Simulation summary

| formula | space group | system | experiment | theory | remark | result |
|---|---|---|---|---|---|---|
| NbWO4 | Cmmm | - | - | PET-OMAD-S (machine-learned potential) | - | bulk elastic modulus 263 GPa |
| CdCu3SnSiO8 | R3m | -2% (0001) biaxial strain | - | PBEsol | doubtful: the gap is so narrow that the bands may be inverted | orientationally averaged effective hole mass (harmonic average) 1.857 m0 |
| ordered In0.25Al0.75N | P3m1 | under uniaxial strain of -3.6% in the [0001] direction, other dimensions fixed | - | PBEsol | - | mean nearest-neighbor separation 1.886 Å; smallest first-neighbour distance of aluminum 1.847 Å; longest Al bond length in the first coordination shell 1.920 Å |
| ScInAlGaO6 | R3 | -1.5% (0001) biaxial strain | - | PBEsol | doubtful | lattice strain perpendicular to the (0001) planes 1.228 % |
| SiO2 | Pna21 | ε_[010] = +2.4%, uniaxial | unstrained SiO2 (P42/mnm): optical gap = 8.75 eV (single crystal, 290 K, optical absorption threshold) | AM05 | - | computed direct band gap 6.136 eV |
| RhNiCuAl | P4mm | - | - | PBEsol | - | crystal density 8.588 g/cm³; mean nearest-neighbor separation 2.482 Å; cell parameter a 2.949 Å; cell parameter along the c axis 5.606 Å; ⟨dNN⟩ (Rh site, 14-fold coordination) 2.704 Å |
| ordered CdSe0.8Te0.2 | I-4m2 | - | - | Stillinger-Weber (force field) | without LO-TO splitting | top zone-centre optical mode 256 cm-1 |
| Fe2Co2Ni | C2/m | at 2.5 GPa | - | PBE | - | net magnetization 1.82 Bohr magnetons per atom |
| Sn3CGe2 | I-4m2 | - | - | r2SCAN+rVV10 | - | density of electronic states g(E) within roughly 0.2 eV on either side of the Fermi level 0.102 states/eV per atom |
| InAl2AsSb2 | P3m1 | - | - | LDA | - | computed energy band gap 0.00 eV |
| SnSe2 | - | two-dimensional (2D) nanosheet | - | PBEsol | - | average two-dimensional elastic modulus E2D 60.38 N/m |
| In6Ga2Te3Se5 | Pm | -1% (001) biaxial strain | - | PBE+D3(BJ) | - | E(ε) − E(0) 1.387 meV per atom; average in-plane stress (σxx + σyy)/2 (tensile > 0) -0.724 GPa |